Mn2 Sb2 Sr1 [P-3m1], (0001) biaxial strain, ε = -2%; PBEsol (remark: not the ground state); total magnetic moment per atom 1.26 μ_B/atom
Heusler NbCo2Al [Fm-3m]; rSCAN; total magnetic moment per atom 0.50 μ_B/atom [experimental value: saturation moment per atom 0.338 μB (at 4.2 or 5 K)]
B2 Fe3 Ni1 [Fmm2]; optB86b-vdW; total magnetic moment per atom 1.02 μ_B/atom
CaRhCoP2 [I-4m2], +3% shear strain between [110] and [001]; LDA; total magnetic moment per atom 0.12 μ_B/atom
Au6 Ta1 V1 [Cmmm]; PBEsol+SOC; total magnetic moment per atom 0.26 μ_B/atom
Bi2 Ce1 Li3 [P-3m1], (10-10) biaxial strain, ε = +1.5%; HISS; total magnetic moment per atom 0.17 μ_B/atom
D022 VPd3; r2SCAN+rVV10; total magnetic moment per atom 0.31 μ_B/atom
C1 Mn3 Pt1 [P-4m2], at the lattice parameters of Mn3PtN; HSE06 (remark: doubtful); total magnetic moment per atom 0.00 μ_B/atom
Cu1 Ti1 Zn1 [P4mm], at the lattice parameters of TiRhZn; r²SCAN; total magnetic moment per atom 0.29 μ_B/atom
Ca1 F6 In1 V1 [P312], -2.25% axial strain along [0001] at fixed cross-section; HSE06; total magnetic moment per atom 0.22 μ_B/atom
stannite Cu2MnSnS4 [I-42m], biaxially strained by +1.5% in the (110) plane, cell otherwise fixed; HSE06; total magnetic moment per atom 0.62 μ_B/atom [experimental value: unstrained Cu2MnSnS4 (I-42m): saturation moment per atom 0.5875 μB (in a saturating field, 1.4 K, vibrating-sample magnetometry)]
Cd3 Mn2 Se1 Te4 [I-4m2], at the lattice parameters of Cd3Zn2SeTe4; PBEsol; total magnetic moment per atom 1.00 μ_B/atom
VRu2Si [Fm-3m], at 7.5 GPa; HISS (remark: not the ground state); total magnetic moment per atom 0.25 μ_B/atom
ordered RbVBr1.5Cl1.5 [Pm]; mTASK (remark: not the ground state); total magnetic moment per atom 0.60 μ_B/atom
CuPtF6 [R-3], +2% uniaxial strain along [0001]; rVV10; total magnetic moment per atom 0.12 μ_B/atom
AlB2-type CrB2, (11-20) biaxial strain, ε = +2.25%; HSE06; total magnetic moment per atom 0.79 μ_B/atom